Computed values

[HSE06@PBE] orthorhombic sodium tantalate (Pnma): computed band gap = 4.51 eV [measured: band gap 4.0 eV (perovskite, powder, diffuse reflectance)]
[DFT-PBEsol] Al3GaAs4 (P-43m), -0.75% biaxial strain in the (111) plane: volume per atom = 22.6 Å3/atom
[CHGNet 0.3.0 (machine-learned potential)] RhCo (R-3m): volume per atom = 12.7 Å3/atom
[PET-OMat-S (machine-learned potential)] Ti2GaAl (Cmmm), +1.5% uniaxial strain along [010], other dimensions held (remark: without LO-TO splitting): highest-frequency Γ mode without LO–TO splitting = 309 cm^-1
[DFT-PBE] HfSnO₄ (P-4m2): enthalpy of formation = -2.50 eV per atom
[hybrid DFT (HSE06)] chromium disilicide (Fm-3m): maximum atom-resolved spin moment = 3.365 μB
[DFT (r2SCAN)] Sr₄Al₂PN (Amm2), at the lattice parameters of Sr₄In₂PN (remark: doubtful: the average over energy may be far from the value at the Fermi level itself, and can even change the other way): density of states N(E) averaged over approximately E_F ± 0.2 eV = 0.460 states/eV per atom
[EAM (force field)] CoCuAl (P3m1) (remark: doubtful: it relaxed to a cell whose proportions differ from the given one's by over 8%): B_0 = 83 GPa
[PBE+D3(BJ)] defect chalcopyrite mercury gallium selenide, -3% (110) biaxial strain, out-of-plane dimension fixed: electron effective mass = 0.11 m_0
[DFT (LDA)] AuInSe₂ (P3m1): enthalpy of formation = -0.19 eV per atom
[DFT-PBEsol] Hf₃Si₃N₈ (R-3m): volume per atom = 10.6 Å3/atom
[DFT (r2SCAN)] ordered HgS₀.₂₅Se₀.₇₅ (P3m1) (remark: doubtful): enthalpy of formation = -0.22 eV per atom